We ran vdW-DF on the α-quartz silica (0001) surface (5.5 Å thin film) and found that its ionization potential is 8.53 eV. As measured, SiO2 (amorphous) has an ionisation energy of 9.4 eV.

We ran LDA on CsRbScInF6 (space group F-43m) and found that its calculated band gap is 3.95 eV.

We ran PBE on LiSbTe2 (space group P-3m1) and found that its me* is 0.13 mₑ.

We ran PBEsol on the ZrNb3C2N2 (11-20) surface (space group P3m1) (7.7 Å thin film) and found that its vacuum work function is 3.90 eV.

When a neutral germanium self-interstitial in SnGe2 (space group P-6m2) (36-atom simulation cell) is calculated with HSE06+D3(BJ) (remark: doubtful), the total magnetic moment per cell is 0.482 μB and the largest atomic spin magnetic moment is 0.033 μB.

We ran PBEsol on Ag substituting for Mg (site 1 of 2) in Mg2SnSiN4 (space group I-4) (1 in 8) (remark: doubtful) and found that its total magnetic moment per cell is 0.114 μB and its largest atomic spin magnetic moment is 0.028 μB.

When a free-standing 2D crystal of alpha-silver(II) fluoride (space group Pbca) (number of layers: 2) is calculated with PBE+rVV10L, the N(E) within ~0.2 eV of EF is 0.628 states/eV per atom.

When Nb4TaC3N2 (space group Amm2) is calculated with PET-MAD-S 1.6 (machine-learned potential), the isotropic shear modulus μ (Hill approximation) is 135.8 GPa, the E_VRH is 344.5 GPa, the highest phonon frequency at q = 0 for the cell used in the calculation is 579.6 cm⁻¹ and the ΔH_mix relative to Nb4TaN5 (Amm2) and Nb4TaC5 (Amm2) is -60.72 meV atom⁻¹.

When Cd2SiO4 (cadmium orthosilicate) (space group Imma) is calculated with HSE06@PBE, the calculated band gap is 2.12 eV.

We ran PW91 on Cd10SeSTe8 (space group Pm) (remark: doubtful: it includes the strain energy of another functional's geometry) and found that its ΔEf is -0.46 eV/atom.

When In3Al2GaP2As4 (space group C2) is calculated with PBE, the mass density is 4.522 g/cc, the average nearest-neighbor distance ⟨dNN⟩ is 2.498 Å, the lattice parameter along the a axis is 5.867 Å, the lattice parameter b is 17.61 Å, the unit cell dimension c is 5.897 Å and the β angle of the conventional unit cell is 90.01 degrees.

We ran MACE-MPA-0+D3(BJ) (machine-learned potential) on Zn3Tl3AlGa2O12 (space group Cm) and found that its isotropic shear modulus μ (Hill approximation) is 45.16 GPa, its E_VRH is 123.0 GPa, its highest phonon frequency at q = 0 for the cell used in the calculation is 594.0 cm⁻¹ and its ΔH_mix relative to ZnTlGaO4 (R3m) and ZnTlAlO4 (R3m) is -2.713 meV atom⁻¹.

We ran PBE+D2 on karelianite (vanadium sesquioxide) and found that its calculated band gap is 0.00 eV. Experiment gives V2O3 (monoclinic, antiferromagnetic insulator, C2/c) a band gap of 0.75 eV (single crystal, optical conductivity).

When the cubic strontium chloride (111) surface (4.0 Å thin film) is calculated with r²SCAN+rVV10+SOC, the calculated smallest valence-to-conduction band gap at the same k-point is 5.874 eV. Measurements on bulk SrCl2 (Fm-3m) find a band gap of 7.5 eV.

When the LaRhSi3 (100) surface (space group I4mm) (8.5 Å thin film) is calculated with PBEsol, the average nearest-neighbor distance ⟨dNN⟩ is 2.514 Å, the slab thickness between the outermost nuclei is 6.388 Å and the separation of the closest pair of atoms is 2.296 Å.

When the SnSi3CGe3 (010) surface (space group Cm) (3.8 Å thin film) is calculated with PBE (remark: doubtful: it includes the strain energy of another functional's geometry), the specific surface energy is 0.74 J m-2.

When Sr2ZnTeO6 (space group Fm-3m) is calculated with PBEsol, the birefringence (ne − no) is 0.000.

When the ZrTiSi2 (100) surface (space group Pmn2_1) (5.6 Å thin film) is calculated with RPBE, the vacuum work function is 3.76 eV.

We ran PBEsol on the In2GaSb3 (010) surface (space group Imm2) (20.3 Å thin film) and found that its ionization potential is 4.45 eV.

We ran PBE on rutile TiO2 (space group P42/mnm) and found that its calculated band gap is 1.87 eV. Experiment gives it a band gap of 3.0 eV (rutile, direct).

We ran LDA on Y substituting for Ba in cubic BaF2 (space group Fm-3m) (1 in 8) and found that its calculated max. energy gap near EF is 5.998 eV and its calculated E_LUMO − E_HOMO is 0.000 eV. Measurements on undoped BaF2 (cubic fluorite, Fm-3m) find a band gap of 11.0 eV.

We ran PBE+D3 on the (010) surface of SbPO4 (space group P21/m) (18.2 Å film) and found that its ionization potential is 6.75 eV.

When the TeSe (110) surface (space group P4/mmm) (11.6 Å thin film) is calculated with PBE+D4, the specific surface energy is 0.36 J m-2.

We ran LDA on monoclinic germanium arsenide (remark: doubtful: the gap is so narrow that the bands may be inverted) and found that its me* is 0.08 mₑ. As measured, it has an electron mass of 0.18 m_e (single crystal, light holes, 120 K, time-resolved ARPES).

We ran vdW-DF-C09 on the (110) surface of tetragonal WSi2 (space group I4/mmm) (11.4 Å film) and found that its vacuum work function is 4.33 eV. Experimentally, WSi2 (I4/mmm) has a work function of 4.62 eV.

When a ruthenium substitutional on iridium in Lu2IrAgBi2 (space group R3m) (1 in every 4 substituted) is calculated with PBEsol, the N(E) within ~0.4 eV of EF is 0.225 states/eV per atom.

When Zn2Cd3S4Te (space group I-4m2) is calculated with AM05, the ΔEf is -0.54 eV/atom.

We ran HSE06@PBE on a free-standing 2D crystal of WSSe (remark: doubtful) and found that its ionization potential is 5.65 eV.

We ran HSE06@PBE on the MgZn2S2Se (100) surface (space group I-4m2) (4.0 Å thin film) and found that its electron affinity χ is 3.01 eV.

We ran PBE+D3(BJ) on an antimony substitutional on sulfur in CsCNS (space group Pnma) (25% Sb substitution) and found that its calculated max. energy gap near EF is 2.457 eV and its calculated E_LUMO − E_HOMO is 0.074 eV.

We ran PBEsol on a (110) surface slab of Rh (rhodium) (approx. thickness 8 Å, Ni instead of the outermost Rh) and found that its N(E) within ~0.2 eV of EF is 1.694 states/eV per atom, its spin polarisation near the Fermi level is -10.39 % and its largest atomic spin magnetic moment is 0.716 μB.

When a (11-20) surface slab of TlPb (roughly 10 Å in thickness, a {110} face of the cubic parent, outermost lead substituted with tin) is calculated with LDA, the calculated band gap is 0.00 eV.